Within MACE-MPA-0 (machine-learned potential), Si2N2O (disilicon dinitride oxide) (#36) (-1% biaxial strain in the (001) plane) is found to have a volume of 12.0 Å³ per atom. In experiments on unstrained Si2N2O (Cmc21), the volume is 11.70 Å³/atom (diffraction).